Computed values

crystal	symmetry	experiment	functional	mean atomic volume [Å³/atom]
Ac3AgS2	Cmcm	-	r2SCAN+rVV10	29.5
FeCoB8	P2/m	-	DFT (r2SCAN)	7.2
tetragonal CaCu2Si2	I4/mmm	volume = 16.32 Å³/atom (diffraction)	DFT (r2SCAN)	16.1
orthorhombic MgAl2O4	Cmm2	MgAl2O4 (Fd-3m): volume = 9.87 Å³/atom (diffraction)	hybrid DFT (HSE06)	9.4